1. Cd<sub>2</sub>Hg<sub>3</sub>SSe<sub>4</sub> (#160): DFT-HSE06 theoretical band gap 0.40 eV
2. In<sub>3</sub>Al<sub>2</sub>P<sub>4</sub>As (#160): DFT-r2SCAN lowest optical phonon at the zone centre (negative if imaginary) 43.20 cm⁻¹, mean lattice thermal conductivity at 300 K 28.24 W/(m K), lattice thermal conductivity across the c axis at 300 K 33.70 W/(m K), lattice thermal conductivity along the c axis at 300 K 17.31 W/(m K), mean lattice thermal conductivity at 300 K with a single isotope of each element 28.33 W/(m K)
3. RbNa2H3 (Immm), +1.5% uniaxial strain along [001], other dimensions held: PET-MAD-S 1.6 (machine-learned potential) (remark: without LO-TO splitting) top optical phonon 874 cm-1
4. MgAl<sub>2</sub>Se<sub>4</sub> (#121): r2SCAN+D3(BJ)-ATM energy of formation -1.14 eV/atom
5. Co2TaSi3 (P-4m2): optB86b-vdW energy of formation -0.45 eV/atom
6. Y3RuAu2 (P4/mmm): DFT-r2SCAN volume 21.8 Å³/atom
7. orthorhombic perovskite magnesium metagermanate: r2SCAN0+SOC volume 8.9 Å³/atom; vs experimental value: MgGeO3 (C2/c): volume = 10.88 Å³/atom (293 K, diffraction)
8. silver indium telluride (AgInTe<sub>2</sub>) (#121), -1% (110) biaxial strain: GLLB-SC theoretical smallest direct gap 1.760 eV; vs experimental value: unstrained AgInTe2 (I-42d): smallest direct gap = 1.12 eV (300 K, absorption)
9. tungsten digermanide (WGe<sub>2</sub>) (#139): DFT-HSE06 volume 14.9 Å³/atom
10. FrCsRb<sub>2</sub>Pt<sub>2</sub>H<sub>4</sub> (#38): DFT-HSE06 volume 25.9 Å³/atom
11. Nb<sub>2</sub>Ru (#164), under 6 GPa pressure: MS0 theoretical band gap 0.00 eV
12. ordered Sn<sub>0.25</sub>Si<sub>0.75</sub> (#187), +1% strain along the [0001] axis, no transverse cell relaxation: DFT-PBEsol density of states within about 0.2 eV of the Fermi level 0.124 states/eV per atom, energy relative to the unstrained cell 1.193 meV/atom, uniaxial stress, positive in tension 1.611 GPa
13. NbIrCo<sub>2</sub> (#123), -1.6% (110) biaxial strain: DFT-r2SCAN lattice constant a 3.718 Å, lattice constant c 3.637 Å, density 13.31 g/cm³, mean distance to the nearest neighbour 2.594 Å, shortest distance from Ir to its first shell of neighbours 2.594 Å, longest distance from Ir to its first shell of neighbours 2.664 Å
14. Tl<sub>2</sub>SnCd<sub>2</sub>Te<sub>4</sub> (#12): PET-OMAD-S (machine-learned potential) lowest optical phonon at the zone centre (negative if imaginary) 30.29 cm⁻¹
15. Ga<sub>4</sub>AlP<sub>2</sub>Sb<sub>3</sub> (#8): DFT-PBEsol volume 24.9 Å³/atom
16. GaAl<sub>3</sub>AsSb<sub>3</sub> (#160): TASK hole mass (harmonic mean over directions) 0.198 m_e